Simulation summary

SevenNet-0+D3(BJ) (machine-learned potential) run on ZrHfO4 (space group P-4m2), +1% (001) biaxial strain finished: min. optical phonon freq. at Γ (imag. as negative) = 38.09 1/cm
MACE-MPA-0 (machine-learned potential) run on corundum (Al2O3), -3.6% (0001) biaxial strain finished: volume per atom = 8 Å3/atom [experiment: unstrained Al2O3 (R-3c): volume 8.53 Å³/atom (diffraction)]
PBEsol run on SrTi2B2O7 (space group R32), +3% uniaxial strain along [11-20] finished: largest local spin magnetic moment μ_spin = 0.868 μB, energy difference ΔE with respect to the unstrained lattice = 2.965 meV/atom, uniaxial stress σ (positive in tension) = 2.118 GPa
PBEsol run on cubic ZrO2 (remark: doubtful) finished: C11 = 548.7 GPa [experiment: C11 410 GPa (cubic, single crystal, Y2O3-stabilised, 4-20 wt% Y2O3)]
PBE run on W3TaGe2Si6 (space group C2/m) finished: ΔEf = -0.2 eV/atom
PBE+D3 run on BiLi3 (space group P6_3/mmc) finished: calculated energy gap = 0.4 eV [experiment: BiLi3 (Fm-3m): band gap 0.7 eV (thermal gap)]
MACE-MPA-0 (machine-learned potential) run on CoNiSi4 (space group R-3m), +4.5% uniaxial strain along [0001] finished: energy difference ΔE with respect to the unstrained lattice = 16.25 meV/atom, uniaxial stress σ (positive in tension) = 8.161 GPa
rev-vdW-DF2 run on TaSiC2 (space group Pmm2) finished: calculated density = 8.331 g/cm3, mean nearest-neighbor separation = 1.823 Å, lattice constant a = 2.596 Å, unit-cell parameter b = 2.892 Å, length of lattice vector c = 6.189 Å, average distance from the Ta site to its 4 nearest neighbors = 2.454 Å
PET-OMat-S (machine-learned potential) run on Ge2SeS (space group P4/mmm) finished: min. optical phonon freq. at Γ (imag. as negative) = -140.5 1/cm
SCAN run on B2 TiRh (space group Pm-3m) finished: electronic DOS in a window of about ±0.2 eV centered on the Fermi energy = 1.342 states/eV per atom, average Fermi velocity = 3.613 10⁵ m/s
LDA run on WNb3Si8 (space group Immm) (remark: doubtful: it includes the strain energy of another functional's geometry) finished: ΔEf = -0.5 eV/atom
PBEsol run on MoWO6 (space group P4cc), -1.5% (001) biaxial strain finished: energy difference ΔE with respect to the unstrained lattice = 3.531 meV/atom, ⟨σ∥⟩ (tension positive) = -2.537 GPa
HSE06@PBE run on PF4Br (space group P4/nmm), lattice parameters set to PF4I values finished: calculated minimum vertical band gap = 3.605 eV
PET-MAD-S 1.6+D3(BJ) (machine-learned potential) run on Sn2Ge2SSe7 (space group Cm) finished: ΔEf = -0.3 eV/atom
PBEsol run on GaSr2PN4 (space group P4mm) finished: calculated density = 5.236 g/cm3, mean nearest-neighbor separation = 2.002 Å, lattice constant a = 3.717 Å, length of lattice vector c = 7.619 Å, mean radius of the first coordination shell around the phosphorus site = 1.604 Å
GFN1-xTB (tight binding) run on α-Si3N4 finished: volume per atom = 11 Å3/atom [experiment: volume 10.49 Å³/atom (diffraction)]
r2SCAN run on Li3Ge (space group Fm-3m) finished: C44 = 45.75 GPa, isotropic Poisson ratio (VRH) = 0.211
PBEsol run on WRuP2Cl2 (space group P-6m2) finished: electronic DOS in a window of about ±0.2 eV centered on the Fermi energy = 0.463 states/eV per atom
PBEsol run on Bi2InTl (space group P4/mmm) (remark: doubtful) finished: average Fermi velocity = 6.119 10⁵ m/s
r2SCAN run on AlInN2 (space group P3m1) finished: static dielectric constant κ = 10
r2SCAN+rVV10 run on Mn2AsCl (space group P3m1) (remark: not the ground state) finished: electronic DOS in a window of about ±0.2 eV centered on the Fermi energy = 0.567 states/eV per atom, average Fermi velocity = 1.930 10⁵ m/s, spin polarization near the Fermi level = -70.00 %, largest local spin magnetic moment μ_spin = 4.354 μB
PET-OMat-S (machine-learned potential) run on GaCaLi (space group P-6m2), -2.4% (0001) biaxial strain finished: volume per atom = 23 Å3/atom
MACE-MPA-0 (machine-learned potential) run on AlGa3In2N6 (space group Cm), biaxially strained by +1.5% in the (100) plane, cell otherwise fixed finished: energy difference ΔE with respect to the unstrained lattice = 6.078 meV/atom, ⟨σ∥⟩ (tension positive) = 4.802 GPa
PBEsol+D3(BJ) run on beta-InSe (space group P6_3/mmc) finished: G_Hill = 18.58 GPa, modulus of elasticity (Hill average) = 48.15 GPa, ΔE relative to P-6m2 = 3.72 meV/atom
optB88-vdW run on WS2 (space group P6_3/mmc) (remark: without LO-TO splitting) finished: highest-frequency Γ mode without LO–TO splitting = 426 1/cm [experiment: highest zone-centre phonon 438 cm⁻¹ (at 300 K, by infrared reflectance, on a pressed pellet)]
PET-OMat-S (machine-learned potential) run on PtMnF6 (space group R-3) (remark: not the ground state) finished: G_Hill = 19.05 GPa, modulus of elasticity (Hill average) = 44.27 GPa, C11 = 41.29 GPa, C12 = -3.45 GPa, C13 = 22.23 GPa, C33 = 60.49 GPa
MACE-MPA-0 (machine-learned potential) run on In3LuO6 (space group Cm) (remark: without LO-TO splitting) finished: highest-frequency Γ mode without LO–TO splitting = 602 1/cm
PBE run on spinel Cr2ZnSe4 finished: largest local spin magnetic moment μ_spin = 3.273 μB [experiment: ordered moment 3 μB (for Cr, 4.2 K)]
PET-MAD-S 1.6 (machine-learned potential) run on KClF4 (space group I4/mcm) finished: K0 = 22 GPa
PBE run on VMnAg5 (space group Cm), +3.38% shear strain between [010] and [001] (remark: not the ground state) finished: electronic DOS in a window of about ±0.2 eV centered on the Fermi energy = 0.755 states/eV per atom, spin polarization near the Fermi level = 48.22 %, largest local spin magnetic moment μ_spin = 4.116 μB
PBE run on Cd2Mg2P2BrCl (space group C2), +1.5% [010] uniaxial strain finished: maximum first-shell bond length around chlorine = 2.439 Å
PET-OMAD-S (machine-learned potential) run on 8H-ZnS, +1.6% (0001) biaxial strain finished: volume per atom = 20 Å3/atom [experiment: unstrained ZnS (8-layer polytype, P63mc): volume 19.71 Å³/atom (diffraction)]